Calculated properties

Calculations on Cu4Al (space group P213, No. 198) (+3% (001) biaxial strain) with EAM (force field) yield an energy relative to the unstrained structure of 10.19 meV per atom and a ⟨σ∥⟩ (tension positive) of 4.303 GPa.
Calculations on BaAlInPo4 (space group P422, No. 89) with LDA (remark: doubtful: it includes the strain energy of another functional's geometry) yield an E_form of -0.58 eV/atom.
Calculations on Zn3N2 (space group I4/mmm, No. 139) (at the lattice parameters of Mn3N2) with OFR2 yield a computed bandgap of 0.00 eV. In the lab, Zn3N2 (cubic anti-bixbyite, Ia-3) shows an optical gap of 1.35 eV (film, optical transmittance and reflectance).
With GGA-PBEsol, we obtain for Fe5Sn2Si (space group Cmmm, No. 65) ([010] axis strained by +3%, remaining dimensions unchanged) (remark: not the ground state) a mean NN distance of 2.491 Å, a minimum first-shell coordination distance d_min of Sn of 2.670 Å and a distance from Sn to its farthest first-shell neighbor of 3.147 Å.
With GGA-PBEsol, we obtain for Mg2SeTe (space group P-4m2) a calculated density of 3.580 g/cm^3, a mean NN distance of 2.642 Å, an a of 4.383 Å, a c of 6.161 Å and an avg. NN distance at the Mg site (4 neighbors) of 2.681 Å.
Calculations on MgZn2HgSe4 (space group Ama2) with HSE yield an energy difference ΔE with respect to the I-4 ordered configuration of 2.634 meV per atom.
With r²SCAN-L, we obtain for Mg2Hg4SSe5 (space group P3m1) a volume per atom of 28.3 Å³ per atom.
With vdW-DF3-opt1, we obtain for Sc2AuTl (space group P4/mmm, No. 123) an E_form of -0.62 eV/atom.
Calculations on WNb3S7Te (space group Pm, No. 6) (at p = 4.5 GPa) with rev-vdW-DF2 yield a computed bandgap of 0.00 eV.
Calculations on C5H12Cl2N4OZn (space group P-1, No. 2) (at p = 6 GPa) with optB88-vdW+U yield a me* of 2.14 mₑ.
Calculations on YIrSi3 (space group I4mm, No. 107) with r²SCAN yield a volume per atom of 17.1 Å³ per atom.
Calculations on ordered Ga1.75Al0.25NP (space group P3m1, No. 156) ([0001], [11-20] shear strain component = +1.12%) with r²SCAN yield a mean NN distance of 2.084 Å.
Calculations on NaScTi2O6 (space group R3, No. 146) (at the lattice parameters of NaScPb2O6) with DD-r²SCANH yield a computed lowest direct bandgap of 5.680 eV.
With r²SCAN, we obtain for ordered Cs0.5K0.5GeSb (space group P3m1, No. 156) an E_form of -0.32 eV/atom.
Calculations on Ga4TiO8 (space group C2/m, No. 12) (at p = 6 GPa) with PET-OMat-S (machine-learned potential) yield a volume per atom of 11.2 Å³ per atom.
Calculations on Au2SnSb (space group P4/mmm, No. 123) ([110] axis strained by +1.6%, remaining dimensions unchanged) with LDA yield an electronic DOS in a window of about ±0.2 eV centered on the Fermi energy of 0.455 states/eV per atom and a Fermi-surface average of vF of 11.13 10⁵ m/s.
With MACE-MPA-0 (machine-learned potential), we obtain for VReFe4 (space group F-43m, No. 216) a volume per atom of 12.0 Å³ per atom.
With GGA-PBEsol, we obtain for Y5Cu4Ga (space group P4/mmm, No. 123) (uniaxial strain ε = -1.2% along [001]) an electronic DOS in a window of about ±0.2 eV centered on the Fermi energy of 0.603 states/eV per atom and a uniaxial stress (tension positive) of -1.246 GPa.
With HSE06+D3, we obtain for RuO4 (space group C2/c, No. 15) (-2% (001) biaxial strain) a computed bandgap of 3.82 eV.
Calculations on Cs2AgBiBr6 double perovskite with LDA yield a hole effective mass mh* harmonically averaged over directions of 0.308 mₑ.
With HSE, we obtain for ordered Zr0.5Ti0.5N (space group C2, No. 5) (-1.5% (010) biaxial strain) an electronic DOS in a window of about ±0.4 eV centered on the Fermi energy of 0.318 states/eV per atom.
Calculations on Co2HfZr2S8 (space group C2/m, No. 12) with LDA yield an electronic DOS in a window of about ±0.4 eV centered on the Fermi energy of 0.485 states/eV per atom.
Calculations on zircon-type ZrSiO4 (+2% (110) biaxial strain) with GGA-PBEsol yield an energy relative to the unstrained structure of 8.363 meV per atom and a ⟨σ∥⟩ (tension positive) of 6.110 GPa.
With LAK, we obtain for InSiO3 (space group P-31m, No. 162) (at the lattice parameters of InGeO3) a me* of 0.29 mₑ.
Calculations on PbCdSnTe3 (space group Imm2, No. 44) with GGA-PBEsol yield a volume per atom of 30.5 Å³ per atom.
With HSE, we obtain for AgTaF6 (space group P42/mcm) a computed lowest direct bandgap of 5.719 eV, an elastic tensor component C11 of 41.70 GPa, an elastic tensor component C12 of 22.68 GPa, an elastic tensor component C13 of 19.99 GPa, an elastic tensor component C33 of 37.97 GPa and an elastic tensor component C44 of -1.89 GPa.
With r²SCAN+SOC, we obtain for TaNb6WC4 (space group P3m1) (at 2 GPa) an electronic DOS in a window of about ±0.4 eV centered on the Fermi energy of 0.375 states/eV per atom.
With GGA-PBEsol, we obtain for MoCo5 (space group Cmmm) an incompressibility of 244 GPa.
With HSE06+D3, we obtain for C14H12Br4 (space group P-1, No. 2) (remark: doubtful) a hole effective mass mh* harmonically averaged over directions of 2.160 mₑ.
Calculations on MoCr3 (space group Cmcm, No. 63) with GGA-PBEsol yield a volume per atom of 12.3 Å³ per atom.
Calculations on NdHI2 (space group R3m, No. 160) (at the lattice parameters of LaHI2) with r²SCAN+D3(BJ) yield a hole effective mass mh* harmonically averaged over directions of 1.650 mₑ and a highest spin magnetic moment among all atomic sites of 2.959 μ_B.
Calculations on Sn6P3Se4S2 (space group C2/m, No. 12) with LDA yield an electronic DOS in a window of about ±0.4 eV centered on the Fermi energy of 0.229 states/eV per atom.